Task: estimate the DFT (PBEsol) result for Mg4HgS5 (I-4).
Answer: mean electron mass 0.26 m_e

Task: estimate the r2SCAN meta-GGA result for Hg2Ge2PAs3 (C2).
Answer: energy of formation 0.01 eV/atom

When unstrained WC (P-6m2) is measured, the volume is 10.32 Å³/atom (diffraction).
Task: estimate the HSE06 hybrid DFT result for hexagonal WC (P-6m2) (-0.75% biaxial strain in the (11-20) plane).
Answer: volume 10.2 Å³/atom

Task: estimate the PET-MAD-S 1.6 (machine-learned potential) result for Au3RhHf2 (P4mm) (remark: without LO-TO splitting).
Answer: top optical phonon 173 cm-1

In the lab, Au (Fm-3m) shows a refractive index of 0.194 (at 1000 nm, polarization of reflected light).
Q: What does r2SCAN meta-GGA give for fcc Au (remark: doubtful: two programs disagree under PBEsol)?
A: The reflectance at 589 nm is 73.67 %, the refractive index at 589 nm is 0.658, the extinction coefficient at 589 nm is 2.693 and the refractive index at 193 nm is 1.687.

Task: estimate the PET-MAD-S 1.6 (machine-learned potential) result for monoclinic TaBiBa2O6 (ε_[001] = +0.75%, uniaxial).
Answer: volume 15.8 Å³/atom

Task: estimate the DFT-LDA result for SnInPd4Mn2 (R-3m) (FM ordering).
Answer: net moment 1.01 μB/atom

Q: What does HSE06+D3 give for Sb4As2TeS3 (Cm) (-1.6% uniaxial strain along [010])?
A: The calculated smallest direct gap is 0.595 eV, the energy relative to the unstrained cell is 1.556 meV/atom and the uniaxial stress, positive in tension is -1.188 GPa.

Q: What does DFT (PBEsol) give for LaKCl4 (P4/mmm)?
A: The bulk modulus is 31 GPa.

Q: What does TPSS give for AlB4N5 (I-4) (under uniaxial strain of +3% in the [001] direction, other dimensions fixed)?
A: The calculated band gap is 3.77 eV.

Q: What does optPBE-vdW give for ilmenite-type MgGeO3 (R-3) (-1.5% uniaxial strain along [1-100], other dimensions held)?
A: The energy relative to the unstrained cell is 2.681 meV/atom and the uniaxial stress, positive in tension is -5.284 GPa.

Q: What does PET-OMat-S (machine-learned potential) give for TiWMoCo (Imm2) (-0.5% uniaxial strain along [010])?
A: The volume is 14.7 Å³/atom.

Q: What does TM give for Rh5Pt4 (I4/mmm) (+1.5% uniaxial strain along [110])?
A: The calculated band gap is 0.00 eV.

Task: estimate the r2SCAN meta-GGA result for Sr4As2ClBr (Imma).
Answer: energy of formation -1.88 eV/atom

Task: estimate the DFT (PBEsol) result for ScSrBaSbO6 (R3) (remark: without LO-TO splitting).
Answer: top optical phonon 764 cm-1

Q: What does DFT (PBEsol) give for Mn4P3 (C2/m) (on the lattice of Mn4As3)?
A: The net moment is 1.27 μB/atom.

Q: What does HSE06 hybrid DFT give for Zn3Be2S5 (R3m) (under uniaxial strain of +2.4% in the [0001] direction, other dimensions fixed)?
A: The calculated band gap is 3.71 eV.

Task: estimate the r2SCAN meta-GGA result for Cu2CdSnO4 (Imm2) (remark: not the ground state; doubtful: the gap is so narrow that the bands may be crossed or inverted).
Answer: calculated band gap 0.07 eV

Task: estimate the DFT (PBEsol) result for CrAl8 (I4/mmm).
Answer: volume 15.5 Å³/atom

Task: estimate the DFT (PBEsol) result for NiPt12Re3 (P4/mmm).
Answer: net moment 0.05 μB/atom

Q: What does r2SCAN meta-GGA give for TiIrCoAl (F-43m)?
A: The energy of formation is -0.93 eV/atom.

Q: What does HSE06 hybrid DFT give for a sheet of USbAsO6 (remark: doubtful)?
A: The ionization energy is 6.93 eV.

Task: estimate the r2SCAN meta-GGA result for Ag4Au3 (Immm).
Answer: calculated band gap 0.00 eV

Task: estimate the HSE06+D3(BJ) result for C2H6Cl5TaTe (Cmc21) (at 3 GPa).
Answer: calculated band gap 2.52 eV